Simulation summary

Crystal, Space group, System, Theory, Result, measured
SiPCl, "P1, No. 1", -, DFT-HSE06, calculated maximum gap around the Fermi energy 1.170 eV; calculated energy gap between occupied and unoccupied states 1.170 eV, -
NbW3, "Cmmm, No. 65", -, DFT-PBEsol, volume per atom 16 A^3/atom, -
MoWCo4, "F-43m, No. 216", "neutral molybdenum-on-cobalt antisite defect (Mo_Co), 24 atoms per supercell", DFT-PBEsol, density of states within about 0.4 eV of the Fermi energy 1.482 states/eV per atom, -
NbIrSi(100), "Pnma, No. 62", 12.8 Å slab, MACE-MPA-0 (machine-learned potential), γ_surf 2.9 J/m^2, -
AlCu, -, "film with its surfaces parallel to the (001) planes, approximately 13 Å thick, indexed in the ordered unit cell, with Au on the outermost Cu sites", DFT (LDA), WF 5.0 eV, -
anatase (titanium(IV) oxide), -, "(110) slab, 6.7 Å slab", MACE-MPA-0 (machine-learned potential), γ_surf 1.2 J/m^2, "TiO2 (anatase, I41/amd): mean surface energy 0.7 J/m²"
CdZnSe2(11-20), "P3m1, No. 156", 8.3 Å slab, HSE06@PBE, calculated Eg 2.6 eV, "bulk CdZnSe2 (alloy, F-43m): band gap 2.1 eV (experimental value quoted from Adachi's 2009 compilation)"
Mg3ZnSe4, "Cmmm, No. 65", "indium replacing magnesium (In_Mg) (site 2 of 2), 1/12 substitution", DFT-PBEsol, a-axis length 7.685 Å; unit cell dimension b 10.89 Å; lattice parameter c 3.834 Å; mean distance between the dopant and its 6 nearest neighbours 2.763 Å; ΔV_atom/V_atom 1.379 %, -